Simulation summary

## zinc sulfide (space group #8), C<sub>S</sub> (site 4 of 5), 1 in 20
r2SCAN+D3(BJ)-ATM results
remark: doubtful: the moment doesn't fit the electron count, so bands are partly filled on this k-mesh
M<sub>tot</sub> per cell: 1.778 μ_B
maximum spin magnetic moment on a single atom: 0.760 μ_B

## ScNi<sub>7</sub> (space group #187), Zn<sub>Ni</sub> (site 3 of 3), 1 in 21
SOGGA results
electronic DOS in a window of about ±0.4 eV centered on the Fermi energy: 1.325 states/eV per atom
spin polarization around the Fermi energy: -30.59 %
M<sub>tot</sub> per cell: 5.315 μ_B
maximum spin magnetic moment on a single atom: 0.403 μ_B

## LiO (space group P42/mnm), neutral Li vacancy, 32-atom cell
HSE06 hybrid DFT results
calculated widest band gap in the vicinity of the Fermi level: 3.820 eV
calculated energy separation between the highest filled and lowest empty states: 1.329 eV
M<sub>tot</sub> per cell: 1 μ_B
maximum spin magnetic moment on a single atom: 0.346 μ_B
observed: undoped LiO (P63/mmc): optical gap 3.0 eV (powder, 295 K, UV/Vis diffuse reflectance)

## Pt2Co2SiGe (space group P4mm)
DFT (PBEsol) results
elastic tensor component C<sub>13</sub>: 195.8 GPa
elastic tensor component C<sub>33</sub>: 344.0 GPa
elastic tensor component C<sub>44</sub>: 32.66 GPa
maximum spin magnetic moment on a single atom: 0.061 μ_B
Hill-averaged Poisson ratio: 0.395

## Cd<sub>2</sub>HgS<sub>2</sub>Te(100) surface (space group #119), 6.5 Å film
HSE06 hybrid DFT results
ionisation energy: 5.7 eV

## tetragonal tin monoxide, Mo<sub>Sn</sub>, 1 in 16
HSE06 hybrid DFT results
remark: doubtful: it includes the strain energy of another functional's geometry
substitution energy: 1.8 eV

## Pd<sub>4</sub>Au<sub>5</sub> (space group #71)
HSE06 hybrid DFT results
calculated band gap E<sub>g</sub>: 0.0 eV

## Mo<sub>4</sub>S<sub>7</sub>Te (space group #156), In<sub>Mo</sub> (site 4 of 4), 1 in 12
rVV10 results
substitution energy: 3.5 eV

## Ta<sub>2</sub>RuPt (space group #139), Co<sub>Ru</sub>, 1 in 8
r2SCAN+rVV10 results
electronic DOS in a window of about ±0.4 eV centered on the Fermi energy: 0.688 states/eV per atom

## La2PdCuGe2 (space group P-6m2)
optB88-vdW results
remark: doubtful: it includes the strain energy of another functional's geometry
formation energy per atom: -0.8 eV per atom

## NaCuS (space group P63/mmc), neutral O interstitial, 24-atom cell, from the pure elements
DFT-LDA results
remark: doubtful: it includes the strain energy of another functional's geometry
defect formation enthalpy ΔH<sub>f</sub>: -1.0 eV

## B2 TiCo (space group #221)
r2SCAN meta-GGA results
electronic DOS in a window of about ±0.4 eV centered on the Fermi energy: 0.634 states/eV per atom
spin polarization around the Fermi energy: 64.18 %
maximum spin magnetic moment on a single atom: 1.397 μ_B

## Br₄I₂IrLi₂ (space group C2/m)
r2SCAN+D3(BJ) results
K<sub>0</sub>: 18 GPa

## Ge<sub>3</sub>Si(010) surface (space group #25), 6.5 Å film, hydrogen-capped
HSE06 hybrid DFT results
calculated minimum direct energy gap: 1.510 eV

## NaCd2InS4 (space group I-42m), (100) surface, 6.0 Å film
DFT-LDA results
ionisation energy: 5.5 eV

## Sc<sub>2</sub>AgGa<sub>2</sub>(010) surface (space group #12), 4.2 Å film
DFT (PBEsol) results
electronic DOS in a window of about ±0.2 eV centered on the Fermi energy: 1.162 states/eV per atom

## Hf<sub>5</sub>Rh<sub>4</sub>Zn (space group #123)
r2SCAN meta-GGA results
electronic DOS in a window of about ±0.2 eV centered on the Fermi energy: 0.661 states/eV per atom

## HfAu<sub>5</sub>Zn<sub>4</sub> (space group #123)
HSE06 hybrid DFT results
electronic DOS in a window of about ±0.2 eV centered on the Fermi energy: 0.315 states/eV per atom

## MgPb<sub>2</sub>Sn<sub>2</sub>Se<sub>5</sub> (space group #44)
r2SCAN meta-GGA results
volume per atom: 27 Å^3/atom

## BaO<sub>3</sub> (space group #41)
r2SCAN meta-GGA results
calculated band gap E<sub>g</sub>: 2.9 eV

## CeRh<sub>3</sub>B<sub>2</sub> (space group #191)
OFR2 results
electronic DOS in a window of about ±0.4 eV centered on the Fermi energy: 0.682 states/eV per atom
spin polarization around the Fermi energy: 37.45 %
maximum spin magnetic moment on a single atom: 0.744 μ_B
observed: ordered moment 0.56 μB (for Ce, polarized neutron diffraction)

## PdCu<sub>5</sub>Zn<sub>6</sub> (space group #65), V<sub>Cu</sub><sup>0</sup> (site 2 of 3), 36-atom cell
r2SCAN meta-GGA results
average outward movement of the atoms coordinating the defect site: -0.028 Å
maximum host-atom displacement Δr<sub>max</sub>: 0.075 Å

## PdSi<sub>7</sub>O<sub>16</sub> (space group #1), middle pair
PBEsol+DMFT results
maximum long-time d-shell magnetic moment in the paramagnetic phase: 1.003 μ_B
largest instantaneous d-electron local moment: 1.435 μ_B

## Zr2WMoC4 (space group P2/m), neutral W-on-Mo antisite, 32-atom cell
HSE06 hybrid DFT results
electronic DOS in a window of about ±0.4 eV centered on the Fermi energy: 0.237 states/eV per atom

## Hf<sub>2</sub>Se<sub>3</sub>Te (space group #156)
vdW-DF-C09 results
electronic DOS in a window of about ±0.4 eV centered on the Fermi energy: 0.186 states/eV per atom

## CaMgCu (space group #157)
r2SCAN meta-GGA results
a: 7.465 Å
lattice parameter c: 4.229 Å

## Hf<sub>2</sub>Ti<sub>2</sub>N (space group #65)
PET-OMAD-S (machine-learned potential) results
volume per atom: 16 Å^3/atom

## NbPt8 (space group I4/mmm)
SevenNet-l3i5 (machine-learned potential) results
formation energy per atom: -0.4 eV per atom

## Nb<sub>2</sub>AlC MAX phase (space group #194), Cr<sub>Al</sub>, 1 in 8
r2SCAN+rVV10 results
remark: doubtful
substitution energy: 1.8 eV

## Rb<sub>2</sub>KCu<sub>3</sub>As<sub>2</sub> (space group #166)
DFT (PBEsol) results
elastic tensor component C<sub>33</sub>: 48.44 GPa
elastic tensor component C<sub>44</sub>: 11.03 GPa
Hill-averaged Poisson ratio: 0.342
longitudinal acoustic velocity (polycrystalline average): 2.892 km s⁻¹
transverse elastic wave velocity in the polycrystal: 1.417 km s⁻¹
θ<sub>D</sub> from the mean sound velocity: 160.4 K

## Sr2SeBr2, S substituting for Br in a sheet, 1 in 14
r2SCAN+D3(BJ) results
remark: doubtful
E<sub>vac</sub> − E<sub>CBM</sub>: 6.1 eV

## Hf<sub>2</sub>VAuC (space group #123)
DFT (PBEsol) results
electronic DOS in a window of about ±0.4 eV centered on the Fermi energy: 0.566 states/eV per atom
spin polarization around the Fermi energy: -6.80 %